DFT-HSE06 predicts that PbBiSe2Br (No. 12) has a theoretical Eg^dir of 1.64 eV. r²SCAN+rVV10 gives KAuCl3 (No. 139) a net magnetization of 0.00 Bohr magnetons per atom. r²SCAN+U predicts that CoCrO3 (No. 161) has a ρ of 5.77 g/cc and an energy relative to the most stable decomposition products of 71 meV per atom. DFT-r2SCAN gives YCoIn5 (P4/mmm) a ρ of 7.79 g/cc, an energy relative to the most stable decomposition products of 1 meV per atom, a cohesive energy of 3.28 eV atom⁻¹ and a density of states at the Fermi energy of 0.32 per eV per atom. DFT-PBE gives Ba2FeCl6 (No. 225) a formation energy per atom of -1.91 eV atom⁻¹. DFT-HSE06 gives Ge9As2Te9 (No. 8) a theoretical band gap of 0.31 eV. DFT-r2SCAN gives NaMn2AsSe (No. 107) a net magnetization of 0.00 Bohr magnetons per atom. r²SCAN+rVV10 predicts that LiNiI3 (No. 182) has a net magnetization of 0.00 Bohr magnetons per atom. DFT-r2SCAN gives BaSr2CaCu2 (No. 160) a theoretical band gap of 0.00 eV. DFT-r2SCAN predicts that W2Co3Be (Cmcm) has an average volume per atom of 11.8 Å3/atom. r²SCAN+rVV10 gives RbYMg2Se4 (R-3m) a formation energy per atom of -1.71 eV atom⁻¹. HSEsol predicts that Cs2AgI3 (No. 62) has a theoretical Eg^dir of 3.66 eV and a ρ of 4.63 g/cc. DFT-r2SCAN predicts that Ca3PbHfO6 (No. 167) has an average volume per atom of 14.3 Å3/atom. In experiments on Cs2HfI6 (Fm-3m), the volume is 43.46 Å³/atom (diffraction). r²SCAN+rVV10 gives cesium hafnium iodide (No. 225) an average volume per atom of 43.1 Å3/atom. Measurements on VOBr (Pmmn) find a density of 4.53 g/cm³ (X-ray density). r²SCAN+U gives vanadium(III) oxybromide (No. 166) a ρ of 4.87 g/cc and an energy relative to the most stable decomposition products of 55 meV per atom. DFT-r2SCAN predicts that KNaGa2H6 (No. 163) has a weight fraction released as H2 in the first step of 0.61 %. DFT-r2SCAN gives Ag2Fe2SeS3 (No. 4) a net magnetization of 0.00 Bohr magnetons per atom. In experiments on ZnF2 (P42/mnm), the density is 4.95 g/cm³ (298 K) and the cohesive energy is 3.63 eV per atom (heats of formation). r²SCAN+rVV10 gives pyrite-type zinc fluoride a ρ of 5.51 g/cc, an energy relative to the most stable decomposition products of 22 meV per atom and a cohesive energy of 3.75 eV atom⁻¹. r²SCAN+rVV10 gives brannerite-type magnesium metavanadate a theoretical band gap of 2.91 eV. r²SCAN+U predicts that rubidium hexafluorozirconate (No. 225) has a net magnetization of 0.00 Bohr magnetons per atom. DFT-PBE gives hexagonal strontium aluminate (No. 182) a ρ of 3.39 g/cc, an energy relative to the most stable decomposition products of 46 meV per atom and a cohesive energy of 5.99 eV atom⁻¹. DFT-r2SCAN predicts that BaPbWO5 (C2/m) has a net magnetization of 0.00 Bohr magnetons per atom. DFT-r2SCAN gives HfIr2B2 (Fddd) a formation energy per atom of -0.57 eV atom⁻¹. DFT-r2SCAN predicts that La2Rh2Bi (P63/mmc) has an average volume per atom of 27.6 Å3/atom. DFT-PBE gives calcium diazenide (No. 139) a formation energy per atom of -0.48 eV atom⁻¹. DFT-r2SCAN predicts that KIrBi4 (No. 140) has a net magnetization of 0.00 Bohr magnetons per atom. r²SCAN+U predicts that Rb2Fe3U2O10 (No. 1) has a formation energy per atom of -2.43 eV atom⁻¹. Experimentally, PbF2 (cubic, Fm-3m) has a band gap of 5.0 eV. DFT-HSE06 predicts that lead(II) fluoride (No. 129) has a theoretical band gap of 5.22 eV. DFT-HSE06 predicts that BaFe2Se4 (No. 87) has a theoretical Eg^dir of 2.30 eV and a ρ of 4.92 g/cc. PBEsol against the same mixture gives Heusler YPd2Bi (compare: mixture) a ΔE vs. competing-phase mixture (PBEsol) of 78 meV per atom. r²SCAN+U gives MnSnO4 (No. 109) a maximum altermagnetic spin splitting of 0.16 eV, an average altermagnetic (AM) splitting of opposite-spin bands of 0.037 eV and an energy by which the lowest altermagnetic ordering is favored over its best non-AM competitor of 0.0 meV per magnetic atom. DFT-r2SCAN predicts that Sr2ScTaO6 (No. 225) has a ρ of 6.23 g/cc, an energy relative to the most stable decomposition products of 20 meV per atom and a cohesive energy of 6.74 eV atom⁻¹.